cristobalite-like BPO4: theory against experiment

### Bulk modulus
| source | value | notes |
|---|---|---|
| measured | 56 GPa | powder, high-pressure X-ray diffraction |
| DFT (LDA) | 61.99 GPa | calculated |
| r2SCAN+rVV10 | 67 GPa | calculated |
| PET-OMat-S (machine-learned potential) | 60.24 GPa | calculated |
| PET-MAD-S 1.6 (machine-learned potential) | 58.3 GPa | calculated |
| DFT-PBE | 58.11 GPa | calculated |
| DFT-r2SCAN | 64 GPa | calculated |
| BLYP | 58.97 GPa | calculated |
| DFT-PBEsol | 56.19 GPa | calculated |
| AFQMC on the volume (with the RPA's size correction) | 62.7 GPa | calculated |
| PET-OMAD-S (machine-learned potential) | 55.43 GPa | calculated |
| PBE+D3(BJ) | 67.6 GPa | calculated |
| MACE-MPA-0 (machine-learned potential) | 56.13 GPa | calculated |

### Lattice constant c
| source | value | notes |
|---|---|---|
| measured | 6.65 Å | tetragonal, grown by chemical transport |
| measured | 6.65 Å | low-cristobalite |
| optB88-vdW | 6.696 Å | calculated |
| vdW-DF2 | 6.745 Å | calculated |
| HSE06+D3 | 6.64 Å | calculated |
| SCAN | 6.644 Å | calculated |
| PBE0 | 6.658 Å | calculated |
| DFT-r2SCAN | 6.661 Å | calculated |
| DFT-PBE | 6.711 Å | calculated |
| DFT-PBEsol | 6.674 Å | calculated |
| DFT (LDA) | 6.623 Å | calculated |
| vdW-DF3-opt2 | 6.683 Å | calculated |
| rev-vdW-DF2 | 6.69 Å | calculated |
| BLYP | 6.741 Å | calculated |
| DFT-HSE06 | 6.651 Å | calculated |
| revTPSS | 6.681 Å | calculated |

### Electronic dielectric constant
| source | value | notes |
|---|---|---|
| measured | 2.7 | tetragonal I-4, single crystal, in the basal plane, 300 K, FTIR reflectivity |
| revPBE+D3 | 2.66 | calculated |
| r2SCAN with independent particles and r2SCAN's gap, on the r2SCAN structure | 2.61 | calculated |
| DFT (LDA) | 2.66 | calculated |
| BLYP | 2.55 | calculated |
| DFT-HSE06 | 2.45 | calculated |
| DFT-PBEsol | 2.634 | calculated |
| DFT-PBE | 2.591 | calculated |
| PBE+D3 | 2.65 | calculated |
| revPBE | 2.57 | calculated |
| PBE0 | 2.45 | calculated |
| DFT-r2SCAN | 2.53 | calculated |
| r2SCAN with independent particles and HSE06's gap, on the r2SCAN structure | 2.48 | calculated |
| RPBE | 2.57 | calculated |
| r2SCAN shifted to the HSE06 gap | 2.48 | calculated |

### Density
| source | value | notes |
|---|---|---|
| measured | 2.807 g/cm³ | tetragonal, X-ray density, hydrothermally grown |
| measured | 2.81 g/cm³ | - |
| measured | 2.804 g/cm³ | tetragonal, X-ray density, grown by chemical transport |
| DFT-HSE06 | 2.73 g/cm³ | calculated |
| DFT-r2SCAN | 2.79 g/cm³ | calculated |
| PBE0 | 2.74 g/cm³ | calculated |
| DFT-PBE | 2.656 g/cm³ | calculated |
| DFT-PBEsol | 2.738 g/cm³ | calculated |
| r2SCAN0 | 2.81 g/cm³ | calculated |
| r2SCAN+rVV10 | 2.85 g/cm³ | calculated |
| rev-vdW-DF2 | 2.79 g/cm³ | calculated |

### Thermal expansion at 300 K
| source | value | notes |
|---|---|---|
| measured | 9 10⁻⁶/K | 298 to 1273 K |
| PBEsol, quasi-harmonic to first order | 6.5 10⁻⁶/K | calculated |
| DFT-r2SCAN | 6.638 10⁻⁶/K | calculated |
| PET-OMAD-S (machine-learned potential) | 3.54 10⁻⁶/K | calculated |
| first-order quasi-harmonic phonons in HSE06 (with r2SCAN's k-mesh correction) | 6 10⁻⁶/K | calculated |
| fully quasi-harmonic phonons in HSE06 (with r2SCAN's k-mesh correction) | 6.1 10⁻⁶/K | calculated |
| DFT-PBEsol | 7.263 10⁻⁶/K | calculated |
| PBEsol, fully quasi-harmonic | 6.6 10⁻⁶/K | calculated |

### Volume
| source | value | notes |
|---|---|---|
| measured | 10.38 Å³/atom | diffraction |
| DFT-PBEsol | 10.66 Å³/atom | calculated |
| DFT-r2SCAN | 10.51 Å³/atom | calculated |
| BEEF-vdW | 10.81 Å³/atom | calculated |
| r2SCAN+D3 | 10.33 Å³/atom | calculated |
| B3LYP | 11 Å³/atom | calculated |
| DFT (LDA) | 10.22 Å³/atom | calculated |
| DFT-PBE | 11.01 Å³/atom | calculated |
| revPBE+D3 | 10.47 Å³/atom | calculated |
| SevenNet-0 (machine-learned potential) | 11.03 Å³/atom | calculated |
| optB86b-vdW | 10.42 Å³/atom | calculated |
| optB88-vdW | 10.38 Å³/atom | calculated |
| PBE0 | 10.7 Å³/atom | calculated |
| DFT-HSE06 | 10.71 Å³/atom | calculated |
| SevenNet-l3i5+D3(BJ) (machine-learned potential) | 10.61 Å³/atom | calculated |

### Lattice constant a
| source | value | notes |
|---|---|---|
| measured | 4.345 Å | low-cristobalite type, 298 K, powder XRD |
| measured | 4.34 Å | tetragonal, grown by chemical transport |
| measured | 4.341 Å | tetragonal, ordered low-cristobalite superstructure, powder X-ray diffraction |
| optB88-vdW | 4.332 Å | calculated |
| DFT-PBE | 4.439 Å | calculated |
| SCAN | 4.344 Å | calculated |
| r2SCAN+D3 | 4.317 Å | calculated |
| BLYP | 4.491 Å | calculated |
| DFT-PBEsol | 4.385 Å | calculated |
| DFT (LDA) | 4.312 Å | calculated |
| PBE0 | 4.392 Å | calculated |
| vdW-DF2 | 4.412 Å | calculated |
| BEEF-vdW | 4.398 Å | calculated |
| DFT-r2SCAN | 4.355 Å | calculated |
| DFT-HSE06 | 4.388 Å | calculated |
| revPBE | 4.486 Å | calculated |
| rev-vdW-DF2 | 4.337 Å | calculated |